When ordered Mg0.75Zn0.25O [R-3m] is calculated with WC, the formation energy is -2.63 eV per atom.
We ran DFT-PBEsol on RuCoRh [I4mm] and found that its formation energy is 0.10 eV per atom.
When osbornite (titanium(III) nitride) is calculated with DFT-PBEsol, the formation energy is -1.96 eV per atom. In experiments on TiN (Fm-3m), the formation enthalpy is -334 kJ/mol.
We ran revPBE on cubic SrTiO3 [Pm-3m] (started as Pmmm) (remark: doubtful: it includes the strain energy of another functional's geometry) and found that its formation energy is -2.93 eV per atom. In the lab, it shows a formation enthalpy of -1672.4 kJ/mol (298 K).
When Zn2Cd3Sn3O8 [C2] is calculated with DFT (LDA) (remark: doubtful: it includes the strain energy of another functional's geometry), the formation energy is -1.22 eV per atom.
We ran DFT (LDA) on CdZnW2O8 [P2] (remark: doubtful: it includes the strain energy of another functional's geometry) and found that its formation energy is -2.22 eV per atom.
We ran DFT-PBE on In2BPSb2 [Imm2] and found that its formation energy is 0.28 eV per atom.
We ran SCAN on B2 RuTi [Pm-3m] and found that its formation energy is -0.94 eV per atom. As measured, RuTi (Pm-3m) has a formation enthalpy of -154 kJ/mol (calorimetry).